Calculations on a 2D sheet of MoWSe3S with DFT (PBEsol) (remark: doubtful) yield an ionization energy of 5.2 eV.
With DFT (PBEsol), we obtain for the (11-20) surface plane of AgNaClBr (space group R3m) (thickness t = 4.1 Å) an ionization energy of 5.8 eV.
Calculations on a (001)-cut slab of stannic oxide (approximately 8 Å thick, with Hf on the outermost Sn sites) with PBE0@PBE yield an ionization energy of 6.8 eV.
Calculations on a (111)-cut slab of cadmium(II) fluoride (roughly 10 angstroms thick) with HSE06@PBE yield an ionization energy of 10.0 eV.
Calculations on the (100) surface of SrZnNF (space group P4/nmm) (5.5 Å film) with HSE06@PBE yield an ionization energy of 4.3 eV.
Experimentally, InP (phase not stated) has an ionisation energy of 5.69 eV (photothreshold). With DFT (PBE), we obtain for the (10-10) surface of wurtzite InP (space group P63mc) (3.6 Å film) an ionization energy of 5.3 eV.
Calculations on the (100) surface plane of ordered Si0.5Sn0.5 (space group Imm2) (film thickness: 8.4 Å, termination: H) with HSE06 hybrid DFT yield an ionization energy of 4.9 eV.
Calculations on a 2D sheet of ordered W0.5Mo0.5S2 (space group Pmma) (1-layer-thick film) with TPSS yield an ionization energy of 5.9 eV.
In the lab, AlSb (F-43m) shows an ionisation energy of 5.2 eV. With RPBE, we obtain for the (11-20) surface plane of wurtzite aluminum antimonide (thickness t = 8.7 Å) an ionization energy of 5.0 eV.
Calculations on the (110) surface plane of 3C-silicon carbide (film thickness: 4.6 Å, termination: H) with DFT (PBEsol) yield an ionization energy of 5.2 eV.
Calculations on Se_{Te}⁰ in a sheet of WSeTe (+1.2% in-plane biaxial strain, 36-atom supercell) with DFT-LDA (remark: doubtful) yield an ionization energy of 5.8 eV.
Experimentally, SiO2 (amorphous) has an ionisation energy of 9.4 eV. Calculations on the (110) surface of orthorhombic tridymite (SiO2) (space group C2221) (13.1 Å film) with HSE06@PBE yield an ionization energy of 7.8 eV.
When Sb2Se3 (orthorhombic, Pbnm setting, Pnma) is measured, the ionisation energy is 5.13 eV ((100) face, XPS valence band edge and secondary electron cut-off). With PBE+D3(BJ), we obtain for a 2D sheet of antimony triselenide (space group Pnma) (N = 3 layers) an ionization energy of 5.0 eV.
With DFT (PBE), we obtain for the (11-20) surface plane of Al3SbAs2 (space group P3m1) (thickness t = 4.2 Å) an ionization energy of 5.4 eV.
With DFT (PBEsol), we obtain for the (11-20) surface plane of ordered In0.75Al0.25N (space group P3m1) (thickness t = 6.9 Å) an ionization energy of 5.5 eV.
With HSE06 hybrid DFT, we obtain for the (100) surface plane of ordered InAs0.6Sb0.4 (space group I-4m2) (thickness t = 8.9 Å) an ionization energy of 5.0 eV.
In experiments on GeSe (orthorhombic (GeS-type, Pnma)), the ionisation energy is 5.47 eV (photoemission). With HSE06@PBE, we obtain for a 2D sheet of orthorhombic germanium monoselenide (1-layer-thick film) an ionization energy of 4.7 eV.
Calculations on the (11-20) surface of Cd2SSe (space group R3m) (8.6 Å film) with DFT (PBE) yield an ionization energy of 5.9 eV.
Calculations on the (010) surface of HfSiO4 (space group Cmmm) (16.3 Å film) with HSE06@PBE yield an ionization energy of 8.4 eV.
When CdS (phase not stated) is measured, the ionisation energy is 6.7 eV (single crystal, (110) face, 1x1 surface). With PW91, we obtain for the (110) surface plane of zinc-blende cadmium sulphide (space group F-43m) (thickness t = 8.3 Å) an ionization energy of 6.0 eV.
Calculations on a sheet of WSeS (space group P-3m1) (3 layers) with HSE06@PBE (remark: doubtful) yield an ionization energy of 4.6 eV.
With r2SCAN meta-GGA, we obtain for the (010) surface plane of ordered GeSe0.5Te0.5 (space group Cm) (thickness t = 6.1 Å) an ionization energy of 5.2 eV.
Calculations on the (100) surface plane of ordered Ge0.5Si0.5O2 (space group Pmn2_1) (thickness t = 8.3 Å) with revPBE+D3(BJ) yield an ionization energy of 6.8 eV.
Calculations on the (0001) surface plane of beta-germanium(IV) nitride (thickness t = 7.7 Å) with DFT-LDA yield an ionization energy of 6.0 eV.
Calculations on a 2D sheet of PtNiO4 (space group P2/m) (N = 2 layers) with rev-vdW-DF2 yield an ionization energy of 7.5 eV.
Calculations on the (010) surface plane of ordered AlP0.75As0.25 (space group Cm) (thickness t = 9.8 Å) with PBE+D3(BJ) yield an ionization energy of 5.4 eV.
With RPBE, we obtain for the (001) surface of diamond-cubic Ge (space group Fd-3m) (13.0 Å film, hydrogen-capped) an ionization energy of 4.6 eV.
Calculations on a 2D sheet of CdTeMoO6 (space group P-42_1m) (1-layer-thick film) with r²SCAN+rVV10 yield an ionization energy of 8.3 eV.
Experimentally, TiO2 (anatase, I41/amd) has an ionisation energy of 7.3 eV (valence band maximum relative to vacuum). Calculations on the (110) surface plane of anatase titania (space group I4_1/amd) (thickness t = 12.0 Å) with DFT (PBEsol) yield an ionization energy of 6.8 eV.
With r2SCAN meta-GGA, we obtain for the (010) surface plane of Al2GaYN4 (space group C2/m) (thickness t = 7.7 Å) (remark: doubtful: the cells may differ in a second way, such as a distortion that only some of them made, so their differences needn't come from the stated change) an ionization energy of 4.2 eV.
Calculations on the (11-20) surface plane of Zn3S2Se (space group P3m1) (thickness t = 7.7 Å) with DFT (PBE) yield an ionization energy of 5.9 eV.
With DFT (PBEsol), we obtain for the (100) surface plane of hafnium germanate (space group I-4m2) (thickness t = 5.7 Å) an ionization energy of 6.4 eV.